compound, symmetry, case, functional, remark, result, experiment
cubic Y2O3, Ia-3, -, HSE, -, formation energy -3.74 eV per atom, formation enthalpy = -1905.3 kJ/mol (298 K)
(100) HgC4N2H4Br2 surface, "C2/m, no. 12", 17.9 Å thin film, r²SCAN, -, electron affinity 3.85 eV, -
(110) MgLaCuZn surface, "F-43m, no. 216", 12.2 Å thin film, LDA, -, density of states within about 0.2 eV of the Fermi level 0.625 states/eV per atom, -
MgCd2SeTe2, "C2, no. 5", "neutral point defect Cd_i, supercell size: 24 atoms, reference: pure elements", LDA, doubtful: it includes the strain energy of another functional's geometry, formation energy 0.94 eV, -
TiCrIr6, "P-6m2, no. 187", "neutral point defect Cr_Ir (site 1 of 2), 24-atom host supercell", r²SCAN, "doubtful: the cells may be in different spin or electronic states, so their differences needn't come from the stated change", density of states within about 0.4 eV of the Fermi level 0.647 states/eV per atom; net spin moment of the cell 4.71 μB, -
Ag2HgSe2, C2/m, "neutral F interstitial, 35-atom cell, from the pure elements", LDA, doubtful: it includes the strain energy of another functional's geometry, formation energy -1.98 eV, -
Pb4GeTe5, "R-3m, no. 166", -, optB88-vdW, -, theoretical smallest direct gap 0.725 eV, -
(001) InAlSe2 surface, "C2/c, no. 15", 9.8 Å thin film, r2SCAN+rVV10, -, ionization energy 5.03 eV, -
beta-BiTaO4, -, "point defect K_Bi (site 2 of 2), on 1 of 4 sublattice sites", RS-DDH+SOC, doubtful, theoretical widest gap near the Fermi level 1.873 eV, "undoped BiTaO4 (P-1): band gap = 2.77 eV (powder, UV-visible diffuse reflectance)"
CdGeP2 chalcopyrite, -, "point defect Sc_Cd, on 1 of 8 sublattice sites", GGA-PBEsol, doubtful, net spin moment of the cell 0.407 μB; largest spin moment on one atom 0.107 μB, -
Pt7Ni5, "P2/m, no. 10", "neutral point defect V_Pt (next to 5 Ni and 7 Pt), 24-atom host supercell", GGA-PBEsol, doubtful: it relaxed to a cell whose proportions differ from the given one's by over 8%, density of states within about 0.4 eV of the Fermi level 1.508 states/eV per atom; spin polarisation near the Fermi level -34.55 %; net spin moment of the cell 10.57 μB; largest spin moment on one atom 0.777 μB, -
HfRuSb, F-43m, "(110) surface, 17.7 Å film", LDA, -, work function 4.35 eV, -
(10-10) IrZnGa surface, "P-62m, no. 189", 14.4 Å thin film, HSE, doubtful: it includes the strain energy of another functional's geometry, surface energy 1.47 J/m², -
La3RuSn, -, "(010) thin film, thickness ≈ 7 Å, indices referred to the ordered cell, Lu substituted for the outermost La", LDA, -, density of states within about 0.2 eV of the Fermi level 1.121 states/eV per atom, -
(100) LaS2 surface, "Pnma, no. 62", 4.0 Å thin film, HISS, -, ionization energy 7.09 eV, -
Ba2ZrRuO6, "Fm-3m, no. 225", "neutral point defect Zr_Ba, 30-atom host supercell", r²SCAN, -, density of states within about 0.4 eV of the Fermi level 0.213 states/eV per atom; spin polarisation near the Fermi level -88.71 %; net spin moment of the cell 4 μB; largest spin moment on one atom 1.061 μB, -